| Compound | Space group | Method | Result | experimental value |
|---|---|---|---|---|
| InAg₂Er | Fm3̄m | DFT-r2SCAN | E_f -0.4 eV per atom | - |
| CuSrSeF | P4/nmm | DFT-r2SCAN | pressure derivative of the average refractive index (dn/dP) 1.49 10⁻³ per GPa; max. stress optical coefficient (SOC) 23.4 per TPa; largest longitudinal-mode acousto-optic figure of merit 4.99 10⁻¹⁵ s³/kg | - |
| OsTbPO | P4/nmm | DFT-r2SCAN | density ρ 10.44 g cm⁻³; decomposition energy ΔEd (compound minus competing phases) -8 meV/atom; density of states at the Fermi energy 0.18 per eV per atom | - |
| B33 PtHf | - | DFT-r2SCAN | density ρ 16.63 g cm⁻³; decomposition energy ΔEd (compound minus competing phases) -158 meV/atom; cohesive energy Ec 7.24 eV per atom; density of states at the Fermi energy 0.40 per eV per atom | - |
| B2S3 | P1 | DFT-r2SCAN | density ρ 1.77 g cm⁻³; decomposition energy ΔEd (compound minus competing phases) 25 meV/atom; cohesive energy Ec 4.72 eV per atom | B2S3 (amorphous, vitreous): density = 1.55 g/cm³; B2S3 (phase not stated): cohesive energy = 4.4 eV per atom (heats of formation) |
| Na₂O₂ | P6̄m2 | r2SCAN+rVV10 | E_f -1.2 eV per atom | Na2O2 (P-62m): formation enthalpy = -531.2 kJ/mol, or -1.376 eV/atom (single crystal, 298 K) |
| Sn₃ZnCuP₅ | C2 | r2SCAN+rVV10 | maximum eigenvalue of the hole effective-mass tensor 4.86 m_0; splitting between the top two valence bands at the VBM 0.11 eV; smallest vertical gap to the next band up among states near the conduction band edge 0.36 eV; minimum splitting between the top two valence bands near the VBM 0.04 eV; abs(Ec↑ − Ec↓) 0.00 eV; splitting between the spin-up and spin-down valence band maxima 0.00 eV | - |
| PbSc₃C | Pm3̄m | DFT-PBEsol | net magnetization 0.0 Bohr magnetons per atom | - |
| fergusonite LaNbO4 | C2/c | DFT-HSE06 | calculated band gap 5.4 eV | optical gap = 4.35 eV (from a fit that allows for excitons, at an unstated temperature, by diffuse reflectance, on a powder) |
| Al₂PdLi | Fm3̄m | DFT-r2SCAN | volume per atom 14 Å³/atom | volume = 13.81 Å³/atom (diffraction) |
| BaTeO₃ | P2₁/m | r2SCAN+rVV10 | volume per atom 18 Å³/atom | volume = 18.76 Å³/atom (diffraction) |
| Na3MgPd2Cd4 | P4/mbm | DFT-r2SCAN | decomposition energy ΔEd (compound minus competing phases) 65 meV/atom; density of states at the Fermi energy 0.32 per eV per atom | - |